r²SCAN+rVV10 run on ordered Cs0.5Na0.5Te in P63/mmc, #194 finished: volume = 43.7 Å³/atom
r2SCAN run on LuPt in Pnma, #62 finished: shear modulus = 37 GPa, Young's modulus = 100 GPa
r²SCAN+rVV10 run on ordered Mg0.5Zn0.5P2 in P21/c, #14 finished: density = 2.80 g/cm³, energy above competing phases = 34 meV/atom, cohesive energy = 3.34 eV/atom
spin-polarised G0W0@HSE06 (with PBE+U's spin-orbit coupling added) run on γ-LiFeO2 in I41/amd finished: splitting of the conduction edge between the spins by G0W0 from HSE06 with spin-orbit coupling = 0.00 eV, band gap by G0W0 from HSE06 with spin-orbit coupling = 4.23 eV, margin from the conduction edge up to the lowest empty d level by G0W0 from HSE06 with spin-orbit coupling = 0.00 eV
HSE06 run on IrMo2Te4I3 in P312, #149 finished: theoretical least direct gap = 1.42 eV
r2SCAN run on Mn2RhIr in I4/mmm, #139 finished: formation energy = -0.44 eV/atom
r²SCAN+U run on KMnNO4 in R-3, #148 finished: magnetic moment = 0.00 μB/atom
r²SCAN+U run on CoScF6 in P21/c finished: theoretical least direct gap = 2.63 eV
PBEsol run on UNiGe in Pnma, #62 finished: formation energy = -0.41 eV/atom
r2SCAN run on defect chalcopyrite zinc selenogallate finished: magnetic moment = 0.00 μB/atom
r²SCAN+U run on Na2Ni3RuO8 in P-1, #2 finished: magnetic moment = 0.00 μB/atom
PBE run on Cs3Tl3Bi2 in Cmcm finished: density = 5.74 g/cm³, cohesive energy = 1.94 eV/atom
r2SCAN run on Cs2AgLaCl6 in Fm-3m finished: formation energy = -2.17 eV/atom
r²SCAN+U run on GaTaF6 in R-3 finished: density = 4.27 g/cm³, energy above competing phases = 42 meV/atom
r2SCAN run on SrNb4O6 in P4/mmm finished: volume = 12.8 Å³/atom
r2SCAN run on wurtzite-derived orthorhombic zinc tin nitride in Pna21, #33 finished: density = 6.52 g/cm³, energy above competing phases = -69 meV/atom, cohesive energy = 3.64 eV/atom
r²SCAN+rVV10 run on Li4TlBr5 in I4/m, #87 finished: share of Tl s in the valence edge = 38 %
PBE run on K4BeP2 in R-3m, #166 finished: density = 1.65 g/cm³, energy above competing phases = -73 meV/atom, cohesive energy = 2.42 eV/atom
r2SCAN run on NaF3 in C2/m, #12 finished: volume = 13.5 Å³/atom
r²SCAN+DMFT on the frontier bands at 600 K with U = 5.9 eV and J = 0.59 eV, paramagnetic run on Ti2O3 (titanium sesquioxide) in C2/c, #15, u: 5.9, j: 0.59, bands: r2scan, kelvin: 600 finished: paramagnet's gap by DMFT on the frontier bands = 0.0 eV, paramagnet's lasting local moment along one axis by DMFT on the frontier bands = 0.3 μB, instantaneous local moment along one axis by DMFT on the frontier bands = 1 μB [experiment: Ti2O3 (corundum, R-3c): band gap = 0.2 eV (optical conductivity)]
r2SCAN run on LiNi2As2 in I4/mmm, #139 finished: magnetic moment = 0.00 μB/atom
r²SCAN+rVV10 run on Cs3Lu2Br9 in P-3m1 finished: magnetic moment = 0.00 μB/atom
r²SCAN0 run on Li2CO3 (dilithium carbonate) in Cmc21, #36 finished: formation energy = -2.03 eV/atom [experiment: Li2CO3 (C2/c): formation enthalpy = -1215.9 kJ/mol (298 K)]
r²SCAN+rVV10 run on CsMg4Bi3 in P4/mmm, #123 finished: volume = 33.1 Å³/atom
HSE06 run on elpasolite K2NaScF6 finished: theoretical band gap = 9.29 eV
PBEsol, harmonic run on RbAl3F10 in P4/mbm, #127 finished: lowest optical phonon at Γ (negative if imaginary) by PBEsol = -11 cm⁻¹, highest phonon at Γ without the LO shift by PBEsol = 750 cm⁻¹, lowest phonon among the waves that double the cell (negative if imaginary) by PBEsol = -36 cm⁻¹, most imaginary phonon (negative, or 0 if there is none) by PBEsol = -36 cm⁻¹, top of the phonon spectrum by PBEsol = 786 cm⁻¹
r²SCANh run on AgBiS2 (silver bismuth disulfide) in R-3m, #166 finished: magnetic moment = 0.00 μB/atom
r²SCAN+U+V run on CoFeF6 in P2/m, #10, element: Co finished: mean U by linear response in r2SCAN = 6.09 eV, mean V to the ligands by linear response in r2SCAN = 1.54 eV
r2SCAN run on Hf3BiN in Cmcm, #63, ISPIN = 1 finished: formation energy = -0.83 eV/atom
r2SCAN run on Na2MnTe2 in P3m1, #156 finished: magnetic moment = 0.00 μB/atom
a test of r²SCAN+U's magnetic order (no splitting calculated) run on MnVO4 in Cc, #9 finished: mean altermagnetic splitting in HSE06 = 0.000 eV
r2SCAN run on Cs4Na4Ir2O9 in C2/m finished: largest atomic moment = 1.19 μB, magnetisation = 0.00 T, lead of parallel spins over the best other order = -3 meV per magnetic atom